DFT results

Li2Ca2AsP (space group P-4m2) by r2SCAN+D3(BJ) -> average high-frequency dielectric constant 5.758, directionally averaged long-wavelength refractive index 2.400, optical birefringence (extraordinary minus ordinary) 0.002
LiAg3TiSe4 (space group P-43m) by r2SCAN -> average high-frequency dielectric constant 5.970, directionally averaged long-wavelength refractive index 2.443, optical birefringence (extraordinary minus ordinary) 0.000
zinc hexafluorostannate (ZnSnF6) (space group R-3), +1.5% biaxial strain in the (0001) plane by r2SCAN+D3(BJ) -> average high-frequency dielectric constant 2.229, directionally averaged long-wavelength refractive index 1.493, optical birefringence (extraordinary minus ordinary) 0.009
Hg2Tl4ClF3 (space group C222) by r2SCAN -> average high-frequency dielectric constant 4.813, directionally averaged long-wavelength refractive index 2.194
K3PbSe3 (space group C2/m) by r2SCAN (remark: doubtful) -> average high-frequency dielectric constant 5.089, directionally averaged long-wavelength refractive index 2.256
Ag2CdSiS4 (space group Pmn21), +2.4% biaxial strain in the (010) plane, other dimensions held by PBEsol (remark: doubtful) -> average high-frequency dielectric constant 6.803, directionally averaged long-wavelength refractive index 2.608
BeZn3S3Se (space group R3m) by r2SCAN+D3(BJ)-ATM -> average high-frequency dielectric constant 5.525, directionally averaged long-wavelength refractive index 2.350, optical birefringence (extraordinary minus ordinary) 0.021
lanthanum fluoroselenide (LaSeF) (space group R-3m), on the lattice of LaSF by r2SCAN -> average high-frequency dielectric constant 4.949, directionally averaged long-wavelength refractive index 2.225, optical birefringence (extraordinary minus ordinary) 0.056
Lu2NbPO8 (space group P-42m) by LDA -> average high-frequency dielectric constant 4.491, directionally averaged long-wavelength refractive index 2.119, optical birefringence (extraordinary minus ordinary) 0.097
Na2TlPSe4 (space group I-42m), at 6 GPa by AK13 -> average high-frequency dielectric constant 5.356, directionally averaged long-wavelength refractive index 2.314, optical birefringence (extraordinary minus ordinary) 0.100
InGa2P3 (space group Cc) by PBEsol (remark: doubtful) -> average high-frequency dielectric constant 10.97, directionally averaged long-wavelength refractive index 3.313
SrCaNb2N2O4 (space group I4mm) by PBEsol -> average high-frequency dielectric constant 5.483, directionally averaged long-wavelength refractive index 2.342, optical birefringence (extraordinary minus ordinary) 0.098
Tl2PtBr5Cl (space group I4mm) by PBEsol (remark: doubtful) -> average high-frequency dielectric constant 5.632, directionally averaged long-wavelength refractive index 2.373
low-cristobalite gallium(III) phosphate by AM05 -> average high-frequency dielectric constant 2.536, directionally averaged long-wavelength refractive index 1.592; vs expt.: GaPO4 (P3121): electronic permittivity 2.57 (optical); GaPO4 (quartz type, P3121): refractive index 1.603 (at 589 nm)
CsAgC2 (space group P4_2/mmc) by r2SCAN -> average high-frequency dielectric constant 3.118, directionally averaged long-wavelength refractive index 1.766, optical birefringence (extraordinary minus ordinary) -0.195
stannite Ag2ZnSiSe4 by r2SCAN (remark: doubtful) -> average high-frequency dielectric constant 7.200, directionally averaged long-wavelength refractive index 2.683
Cs2LiInCl6 (space group P-3m1) by PBEsol -> average high-frequency dielectric constant 2.992, directionally averaged long-wavelength refractive index 1.730, optical birefringence (extraordinary minus ordinary) 0.006
KAgZrF6 (space group P312), at 20 GPa by LDA -> average high-frequency dielectric constant 2.868, directionally averaged long-wavelength refractive index 1.694, optical birefringence (extraordinary minus ordinary) -0.109
KNaCdS2 (space group I-4m2) by LDA (remark: doubtful) -> average high-frequency dielectric constant 4.874, directionally averaged long-wavelength refractive index 2.208
CsRbSe2 (space group Pmc2_1), on the lattice of CsRbTe2 by r2SCAN -> average high-frequency dielectric constant 3.464, directionally averaged long-wavelength refractive index 1.861
Ca6SSe5 (space group C2/m) by PBEsol -> average high-frequency dielectric constant 5.740, directionally averaged long-wavelength refractive index 2.396
MgAlInSe4 (space group Imma) by r2SCAN -> average high-frequency dielectric constant 6.541, directionally averaged long-wavelength refractive index 2.558
Al2Si2O7 (space group C2/m) by PBEsol -> average high-frequency dielectric constant 3.087, directionally averaged long-wavelength refractive index 1.757; vs expt.: Al2Si2O7 (high-pressure phase): refractive index 1.757 (at 589 nm, mean index, synthesised above about 100 kbar, possible OH content)
AlGa2PO7 (space group Cm) by BLYP -> average high-frequency dielectric constant 3.145, directionally averaged long-wavelength refractive index 1.774